DFT results

| compound | symmetry | system | theory | remark | result | expt. |
|---|---|---|---|---|---|---|
| PtTa | Pmma | - | GGA-PBEsol | without LO-TO splitting | top zone-centre optical mode 181 cm⁻¹ | - |
| L12 GeNi3 | - | - | PBEsol+DMFT | - | maximum long-time d-shell magnetic moment in the paramagnetic phase 0.084 μ_B; maximum equal-time d-shell moment 1.004 μ_B; quasiparticle mass enhancement 1/Z 1.561 | - |
| K2SSnTe2 | P3m1 | - | optB88-vdW | - | density of states within about 0.2 eV of the Fermi energy 0.754 states/eV per atom | - |
| GeMn3 | Fm-3m | - | MACE-MPA-0 (machine-learned potential) | - | E_f -0.09 eV per atom | - |
| Sn5S2Se2Te | R3m | - | r2SCAN meta-GGA | without LO-TO splitting | top zone-centre optical mode 218 cm⁻¹ | - |
| InO3Y | P63cm | - | r2SCAN meta-GGA | - | static dielectric constant 12.6 | static permittivity 10 (hexagonal, 298 K, impedance analysis) |
| anti-ThCr2Si2-type BiGd2O2 | - | -2% (001) biaxial strain | GGA-PBEsol | - | unit cell dimension a 3.793 angstrom; unit-cell parameter c 13.68 angstrom; theoretical density 9.373 g/cm³; mean nearest-neighbour distance 2.483 angstrom; smallest first-neighbour distance of gadolinium 2.228 angstrom; longest Gd bond length in the first coordination shell 2.228 angstrom | unstrained BiGd2O2 (I4/mmm): a = 3.918 Å (powder) |
| ZnSn3O4 | Pmm2 | - | DFT-LDA | - | E_f -1.32 eV per atom | - |
| MgSnSeO6 | P312 | - | GGA-PBEsol | doubtful | directionally averaged hole effective mass (harmonic mean) 3.771 mₑ | - |
| TiMo2Ru | I4/mmm | - | r2SCAN meta-GGA | - | theoretical density 9.377 g/cm³; mean nearest-neighbour distance 2.675 angstrom; unit cell dimension a 4.400 angstrom; unit-cell parameter c 12.47 angstrom; average nearest-neighbor distance at the 14-coordinate Mo site 2.870 angstrom | - |
| Ir3SiV2 | P4/mmm | - | LAK | - | E_f -0.62 eV per atom | - |
| Ag2Hf | P4/nmm | pressurized to 2.5 GPa | HSE06 hybrid DFT | without LO-TO splitting | top zone-centre optical mode 171 cm⁻¹ | - |
| AlB2GaP4 | Pm | -2.4% (100) biaxial strain | r2SCAN meta-GGA | - | cell volume per atom 15.4 A^3/atom | - |
| GeHfMo | Pnma | +1% [010] uniaxial strain | HISS | - | calculated band gap 0.00 eV | - |
| Pb4SSe2Te | P4/mmm | -1% (001) biaxial strain | DFT-LDA | without LO-TO splitting | top zone-centre optical mode 181 cm⁻¹ | - |
| H6NaOsSc | F-43m | - | PBEsol+D3(BJ) | without LO-TO splitting | top zone-centre optical mode 2006 cm⁻¹ | - |
| C54 Ge2Ti | - | - | optB88-vdW | without LO-TO splitting | top zone-centre optical mode 280 cm⁻¹ | - |
| Al2As5Bi2In5 | R3m | - | PET-MAD-S 1.6 (machine-learned potential) | - | cell volume per atom 29.3 A^3/atom | - |
| AlFe2Ge | P4/mmm | - | DFT-LDA | - | calculated band gap 0.00 eV | - |
| hexagonal diamond Si | P63/mmc | -2% (11-20) biaxial strain | spline MEAM (force field) | without LO-TO splitting | top zone-centre optical mode 527 cm⁻¹ | unstrained Si (4-layer polytype, P63/mmc): highest zone-centre phonon 516 cm⁻¹ (powder, Raman at room temperature) |
| CdHg2S2Se | R3m | - | PET-OMAD-S (machine-learned potential) | - | Hill-averaged shear modulus GH 13.65 GPa; isotropic Young's modulus in the Voigt–Reuss–Hill (VRH) scheme 37.83 GPa; elastic constant C11 76.48 GPa; elastic constant C12 48.98 GPa; elastic constant C13 40.25 GPa; elastic constant C33 84.97 GPa | - |
| HfNb2O4 | I41/amd | - | GGA-PBEsol | - | compression modulus 257 GPa | - |
| AlAuS2 | P63/mmc | - | PET-OMat-S (machine-learned potential) | - | compression modulus 76 GPa | - |
| Al4CoCuNi2 | Pmmm | - | GGA-PBEsol | without LO-TO splitting | top zone-centre optical mode 373 cm⁻¹ | - |